{"compound": "rhombohedral AsNiO3", "space_group": "R-3c", "method": "MACE-MPA-0 (machine-learned potential)", "remark": "not the ground state; doubtful: it relaxed to a cell whose proportions differ from the given one's by over 8%", "cell volume per atom [Å³/atom]": 11.4}
{"compound": "cubic O3PbSb", "space_group": "Pm-3m", "method": "r2SCAN meta-GGA", "cell volume per atom [Å³/atom]": 14.6}
{"compound": "monoclinic O2Si", "space_group": "Cc", "system": "pressure: 4 GPa", "method": "PBE+D3(BJ)", "average electron effective mass [mₑ]": 0.52, "observed": "O2Si (amorphous): electron mass 0.5 m_e (film, tunnelling effective mass, thermally grown thin oxide, Fowler-Nordheim tunnelling)"}
{"compound": "Sc2CuZnSi4", "space_group": "P-4m2", "method": "DFT (PBE)", "electronic density of states near the Fermi level (within about 0.2 eV) [states/eV per atom]": 0.441}
{"compound": "tetragonal barium iron niobium oxide Ba2FeNbO6", "space_group": "P4/mmm", "method": "DFT (PBEsol)", "cell parameter a [Å]": 3.994, "lattice parameter c [Å]": 8.262, "density [g/cc]": 6.542, "average nearest-neighbor distance ⟨d_NN⟩ [Å]": 2.139, "distance from oxygen to the closest atom in its first coordination shell [Å]": 1.962, "first-shell O bond distance (max.) [Å]": 2.169}
{"compound": "orthorhombic niobium tin sulfide Nb3SnS8", "space_group": "Imm2", "method": "r2SCAN+D3(BJ)-ATM", "calculated bandgap [eV]": 0.00}
{"compound": "β-Ga2O3", "space_group": "C2/m", "method": "PBEsol+D3", "remark": "doubtful: it includes the strain energy of another functional's geometry", "ΔH_f [eV atom⁻¹]": -1.93, "observed": "formation enthalpy -1089 kJ/mol (298.15 K)"}
{"compound": "trigonal ordered MnSe0.5Te0.5", "space_group": "P3m1", "system": "using the Zn2SeTe cell parameters", "method": "DFT (PBEsol)", "calculated bandgap [eV]": 0.00, "observed": "MnSe0.5Te0.5 (alloy, P63mc): band gap 2.7 eV (film, UV-visible optical transmission)"}
{"compound": "monoclinic ordered Mg0.75Zn0.25O", "space_group": "C2/m", "system": "biaxial ε_∥ = -2.4%, (001) plane", "method": "DFT (PBEsol)", "first-shell Zn bond distance (max.) [Å]": 2.169, "lattice strain perpendicular to the (001) planes [%]": 1.674}
{"compound": "Mg2ScTa", "space_group": "Pmm2", "method": "PET-OMat-S (machine-learned potential)", "modulus of rigidity (Hill average) [GPa]": 29.44, "Young's modulus E in the Hill approximation [GPa]": 77.40}
{"compound": "L12 Fe3Ga", "method": "DFT-LDA", "calculated bandgap [eV]": 0.00}
{"compound": "ScInAlN3", "space_group": "P3m1", "system": "-1% biaxial strain in the (0001) plane", "method": "r2SCANh", "calculated minimum vertical band gap [eV]": 3.380}
{"compound": "FeBr2", "system": "sheet, +1% biaxial strain in its plane", "method": "MACE-MPA-0 (machine-learned potential)", "remark": "without LO-TO splitting", "ω_max(Γ) [cm-1]": 195}
{"compound": "orthorhombic SSeTeZn3", "space_group": "Imm2", "method": "HSE06@PBE", "calculated bandgap [eV]": 2.05}
{"compound": "tetragonal As2IS4Sc", "space_group": "P4/mmm", "method": "DFT (PBEsol)", "ΔH_f [eV atom⁻¹]": -0.56}
{"compound": "tetragonal tin aluminum tantalum oxide Sn2AlTaO6", "space_group": "P4/mmm", "method": "DFT (PBE)", "cell volume per atom [Å³/atom]": 12.4}